orthorhombic Na2ZrS3 (Imm2, orthorhombic) was studied in r2SCAN, where its volume per atom equals 21 Å³ per atom.

rhombohedral CdHfF6 (R-3, rhombohedral) was studied in r2SCAN+U, where its calculated density equals 4.99 g/cc and its formation energy with respect to competing phases equals 22 meV atom⁻¹.

Within HSE06, RbV2HSe2 (P4/mmm) is found to have a calculated band-gap energy of 1.6 eV.

Within PBE, monoclinic Pb2S4O6(SO4) (C2, monoclinic) is found to have a volume per atom of 17 Å³ per atom.

LiWF6 (P-1) was studied in r2SCAN+U, where its calculated smallest valence-to-conduction band separation at the same k-point equals 2.09 eV.

Within PBE, T2-molybdenum borosilicide is found to have a volume per atom of 13 Å³ per atom. In the lab, it shows a volume of 12.46 Å³/atom (diffraction).

SBr2 (Cc) was studied in r2SCAN+rVV10 (remark: without LO-TO splitting), where its top zone-centre optical mode equals 390 cm^-1.

Within r2SCAN+U, rhombohedral CuFe(BO3)2 (R-3, rhombohedral) is found to have a volume per atom of 9 Å³ per atom.

Within r2SCAN+U, monoclinic NaTiMoO4 (P2/m, monoclinic) is found to have a calculated density of 4.24 g/cc and a formation energy with respect to competing phases of 35 meV atom⁻¹.

Within r2SCAN, monoclinic NdCuS2 (P2_1/c, monoclinic) is found to have an enthalpy of formation of -1.6 eV/atom.

Within r2SCAN, tetragonal erbium vanadate (ErVO4) (I4_1/a, tetragonal) (remark: 4f moments left out) is found to have a magnetization M of 0.0 μ_B/atom.

Within r2SCAN+rVV10, KBiPtHfO6 (R3) is found to have a volume per atom of 13 Å³ per atom.

Within r2SCAN+rVV10, tetragonal Lu2MgSe4 (I-4m2, tetragonal) is found to have a volume per atom of 24 Å³ per atom.

CaIr4Ga4 (I4/mmm) was studied in r2SCAN, where its volume per atom equals 16 Å³ per atom.

Fr4IBr3 (Im-3m) was studied in HSE06, where its calculated band-gap energy equals 4.8 eV.

monoclinic CoTeSe (P2_1/c, monoclinic) was studied in r2SCAN, where its maximum atomic magnetic moment μ_max equals 1.16 Bohr magnetons, its saturation magnetic polarisation Js equals 0.20 T, its spin polarization ratio at the Fermi energy (absolute value) equals 100 % and its energy of the lowest non-ferromagnetic order relative to the ferromagnetic state equals 55 meV per magnetic atom.

Within G0W0 from r2SCAN, trigonal LuGaN2 (P3m1, trigonal) is found to have a calculated direct–fundamental quasiparticle gap difference (G₀W₀, electron–hole interaction neglected) of 0.00 eV.

Within r2SCAN+rVV10, monoclinic K2BiBr6 (P2_1/c, monoclinic) is found to have an enthalpy of formation of -1.2 eV/atom.

Within r2SCAN, orthorhombic NaPt3O6 (Cmmm, orthorhombic) is found to have a maximum atomic magnetic moment μ_max of 0.19 Bohr magnetons, a saturation magnetic polarisation Js of 0.06 T and a spin polarization ratio at the Fermi energy (absolute value) of 51 %.

Within PBEsol, tetragonal ZrVSb (I4/mmm, tetragonal) is found to have a volume per atom of 19 Å³ per atom.

Within r2SCAN, tetragonal Fe3Ni (P4_2/mmc, tetragonal) is found to have a maximum atomic magnetic moment μ_max of 3.02 Bohr magnetons, a saturation magnetic polarisation Js of 2.34 T, a spin polarization ratio at the Fermi energy (absolute value) of 60 % and an energy of the lowest non-ferromagnetic order relative to the ferromagnetic state of 199 meV per magnetic atom.

Hf8B3Te6 (R-3m) was studied in r2SCAN+rVV10, where its enthalpy of formation equals -0.8 eV/atom.

Within r2SCAN, hexagonal LaCdSi (P-6m2, hexagonal) is found to have a magnetization M of 0.0 μ_B/atom.

Within r2SCAN+U+rVV10, CsMn3Br6 (I4/mmm) is found to have a calculated density of 3.94 g/cc.